TaNi2Cu (I4/mmm); r2SCAN meta-GGA; atomic volume 12.3 Å³/atom
magnesium metagermanate (MgGeO3) (R32); r2SCAN meta-GGA; atomic volume 9.6 Å³/atom; vs expt.: MgGeO3 (C2/c): volume = 10.88 Å³/atom (293 K, diffraction)
MgCdHgTe3 (Cm); DFT-LDA; atomic volume 32.9 Å³/atom
Cd3Mg3S2Se4 (P3m1); r²SCAN+rVV10; reciprocal of the direction-averaged inverse hole effective mass 0.504 m_0
Ga2Al2N3P (P3m1); DFT (PBEsol); mean density of states in a window of roughly ±0.2 eV centred on EF 0.059 states/eV per atom; polycrystalline shear modulus in the Voigt-Reuss-Hill approximation 77.14 GPa; isotropic Young's modulus in the Voigt–Reuss–Hill (VRH) scheme 197.3 GPa; c11 256.1 GPa; c12 99.50 GPa; c13 86.60 GPa
Y3GaSe2 (Immm), +2% biaxial strain in the (001) plane; r2SCAN meta-GGA (remark: without LO-TO splitting); highest phonon wavenumber at q = 0 (without LO–TO splitting) 203 1/cm
ordered In0.25Al0.75As (Amm2); r2SCAN meta-GGA; wavenumber of the lowest-lying optical phonon at the Brillouin zone centre (negative if imaginary) 54.71 1/cm; average lattice thermal conductivity at 300 K 29.51 W/mK; Tr(κL)/3 at 300 K with zero isotopic mass variance 29.56 W/mK
Ba3MgAg2 (P4/mmm); AM05; atomic volume 33.7 Å³/atom
ordered NdP0.5Sb0.5 (P4/mmm); DFT (PBEsol) (remark: not the ground state); computed energy band gap 0.00 eV
ordered Nb0.5Ta0.5Mo2 (P3m1); HISS; computed energy band gap 0.00 eV
Mg2CdNi3Zn2 (Immm); SevenNet-0 (machine-learned potential); atomic volume 14.3 Å³/atom
cubic tetranickel nitride, -2.4% (001) biaxial strain; DFT (PBEsol); atomic volume 9.6 Å³/atom
ordered Cd0.6Hg0.4Te (R3m); DFT (PBEsol) (remark: without LO-TO splitting); highest phonon wavenumber at q = 0 (without LO–TO splitting) 154 1/cm
Gd6As2PSb3 (C2/m); MACE-MPA-0 (machine-learned potential); bulk modulus 66 GPa
YCu4Ga (Cmmm); vdW-DF2; computed energy band gap 0.00 eV
PtNiTe4 (P2/m); PBEsol+DMFT; maximum PM-phase persistent d-shell moment 0.111 μB; largest unscreened (instantaneous) d-shell local moment 1.015 μB; ratio of the quasiparticle effective mass to the band mass 1.113
W (Pm-3n), -0.5% uniaxial strain along [110]; r2SCAN meta-GGA; density ρ 18.96 g cm⁻³; average nearest-neighbor distance 2.597 Å; minimum distance from W to its nearest neighbors 2.524 Å; longest W–X distance (X = first-shell neighbor) 3.099 Å; strain averaged over the two transverse directions 0.164 %; vs expt.: unstrained W (β (A15), Pm-3n): density = 19 g/cm³
ZnIn4P4S (R3m); PET-OMat-S (machine-learned potential); wavenumber of the lowest-lying optical phonon at the Brillouin zone centre (negative if imaginary) 37.17 1/cm
PbCdSTe (Cm); vdW-DF3-opt2; ΔHf -0.45 eV/atom
PdCu2 (C2/m), uniaxially strained by +2.4% along [100]; DFT (PBEsol); atomic volume 12.6 Å³/atom
Mg4NbPN6 (Cm); rVV10 (remark: doubtful: it includes the strain energy of another functional's geometry); ΔHf -1.04 eV/atom
ZrV2S4Se2 (P-3m1), -0.75% (0001) biaxial strain; HSE06 hybrid DFT; net magnetization 0.22 μB/atom
BeCdO2 (Pmn21); SevenNet-l3i5 (machine-learned potential); atomic volume 10.5 Å³/atom
Ag2ZnPbS2Te2 (Fmm2); r2SCAN meta-GGA; atomic volume 27.7 Å³/atom